Simulation summary

hexagonal SnSi$_2$ (space group P6/mmm)
functional: GFN1-xTB (tight binding)
remark: doubtful: it relaxed to a cell whose proportions differ from the given one's by over 8%
energy relative to the I$\bar{4}$m2 phase: 70.16 meV/atom

rhombohedral LiAgCl$_2$ (space group R$\bar{3}$m), -3% uniaxial strain along [0001], other dimensions held
functional: PBEsol
orientationally averaged effective hole mass (harmonic average): 0.936 m_e
strain energy: 3.719 meV/atom
stress along the uniaxial loading direction (positive for tension): -2.037 GPa

orthorhombic ordered Ge$_{1.5}$Si$_{1.5}$N$_4$ (space group Imm2), -4.5% uniaxial strain along [100]
functional: PBE
lattice constant a: 5.428 Å
unit-cell parameter b: 5.693 Å
cell length c: 8.201 Å
calculated density: 5.428 g/cc
average nearest-neighbor distance ⟨d$_{NN}$⟩: 1.847 Å
d$_{min}$(Ge–first shell): 1.840 Å

cubic BaSrZrGeO$_6$ (space group F$\bar{4}$3m)
functional: rigid-ion Morse (force field)
bulk modulus B$_0$: 187 GPa

CaCu5-type LaCo$_5$, -1.2% biaxial strain in the (11-20) plane
functional: PBEsol
net spin moment: 1.12 μB/atom
lab value: unstrained LaCo5 (P6/mmm): saturation moment per atom = 1.21 μB

orthorhombic YRe$_2$SiC (space group Cmcm), at 2 GPa
functional: PBE
density of states N(E) averaged over approximately E$_F$ ± 0.2 eV: 0.441 states/eV per atom

rhombohedral BaAl$_2$ZrO$_6$ (space group R32), at 3 GPa
functional: PBEsol
lattice constant a: 5.324 Å
cell length c: 13.03 Å
calculated density: 5.894 g/cc
average nearest-neighbor distance ⟨d$_{NN}$⟩: 1.987 Å
d$_{min}$(Al–first shell): 1.864 Å
distance from aluminum to the furthest atom in its first coordination sphere: 2.003 Å

GeSn7 (space group P-43m), -0.8% uniaxial strain along [110]
functional: GFN1-xTB (tight binding)
mean atomic volume: 32.6 Å³ per atom

rhombohedral InGaPSb (space group R3m), +2.25% shear strain between [0001] and [1-100]
functional: SevenNet-l3i5 (machine-learned potential)
strain energy: 0.874 meV/atom
τ: 0.439 GPa

VCrCl$_6$, two-dimensional crystal, +3% biaxial strain in its plane
functional: PBEsol
maximum local spin moment: 2.878 μB
strain energy: 8.210 meV/atom
mean normal membrane stress (tension positive): 1.190 N/m

rhombohedral Mg$_2$LaTaO$_6$ (space group R$\bar{3}$)
functional: HSE06@PBE
computed direct band gap: 6.216 eV

monoclinic MnFe$_3$P$_2$ (space group Pm)
functional: PBE
net spin moment: 1.17 μB/atom

ordered W$_{0.5}$Mo$_{0.5}$Te$_2$, two-dimensional crystal
functional: r2SCAN
remark: doubtful: it includes the strain energy of another functional's geometry
formation energy per atom: -0.21 eV/atom

α-MnTe (space group P63/mmc), +0.8% biaxial strain in the (0001) plane
functional: LDA
net spin moment: 0.00 μB/atom

cubic perovskite caesium cadmium fluoride, uniaxially strained by +3.6% along [001], zero transverse strain
functional: r2SCAN
average nearest-neighbor distance ⟨d$_{NN}$⟩: 2.446 Å
d$_{min}$(Cd–first shell): 2.244 Å
distance from cadmium to the furthest atom in its first coordination sphere: 2.325 Å

NiAg3 (space group I4/mmm)
functional: MACE-MPA-0 (machine-learned potential)
mean atomic volume: 16.2 Å³ per atom

trigonal ScTl$_3$V$_2$O$_8$ (space group P$\bar{3}$m1)
functional: PBE+U
formation energy per atom: -2.16 eV/atom

monoclinic RbNaH$_2$O$_2$ (space group Pm)
functional: PBE
mean atomic volume: 17.3 Å³ per atom

α-SnO (space group P4/nmm), +3.6% biaxial strain in the (001) plane, other dimensions held
functional: PBE+D3(BJ)
strain energy: 21.75 meV/atom
mean biaxial stress (tension positive): 5.410 GPa

CrTi6C4Nb (space group P-6m2)
functional: r2SCAN
net spin moment: 0.19 μB/atom

rock-salt SiC (space group Fm$\bar{3}$m)
functional: r2SCAN
formation energy per atom: 0.52 eV/atom
lab value: SiC (cubic, beta, F-43m): formation enthalpy = -65.3 kJ/mol (298.15 K)

cubic MnCr$_2$O$_4$ (space group F$\bar{4}$3m), +2% biaxial strain in the (001) plane, other dimensions held
functional: PBEsol+U
maximum local spin moment: 4.589 μB

rhombohedral YScGa$_2$N$_4$ (space group R$\bar{3}$m)
functional: PET-OMAD-S+D3(BJ) (machine-learned potential)
bulk modulus B$_0$: 206 GPa

cubic TlO$_4$Cl (space group F$\bar{4}$3m), +0.75% biaxial strain in the (110) plane
functional: r2SCAN
remark: doubtful
orientationally averaged effective hole mass (harmonic average): 3.452 m_e

monoclinic CdAlS$_2$Cl (space group P2/m)
functional: r2SCAN
electron effective mass: 0.28 m_e

MgCdSSe (space group P3m1)
functional: r2SCAN
static dielectric constant: 7.9

cubic perovskite PbSnO$_3$
functional: PBEsol
computed direct band gap: 2.374 eV
lab value: PbSnO3 (Fd-3m): band gap = 2.8 eV (powder, UV-vis diffuse reflectance)

monoclinic CdSiO$_3$ (space group Cm)
functional: PBEsol
computed band gap E$_g$: 0.78 eV
lab value: CdSiO3 (P21/c): band gap = 5.1 eV (powder, 10 K, synchrotron UV-VUV luminescence excitation edge)

HfSeS (space group P-3m1)
functional: optB88-vdW
electron effective mass: 0.64 m_e

monoclinic In$_2$GaAlAs$_3$P (space group Cm), +2.4% biaxial strain in the (001) plane, other dimensions held
functional: PET-OMat-S (machine-learned potential)
strain energy: 11.96 meV/atom
mean biaxial stress (tension positive): 2.944 GPa

lead manganese iodide PbMnI₄ (space group R3̄m, rhombohedral), (0001) biaxial strain, ε = +1%
functional: PBE+D3(BJ)
net spin moment: 0.83 μB/atom

ThRu3Si2 (space group P6/mmm)
functional: PBEsol
lattice constant a: 5.571 Å
cell length c: 3.592 Å
calculated density: 10.17 g/cc
average nearest-neighbor distance ⟨d$_{NN}$⟩: 2.545 Å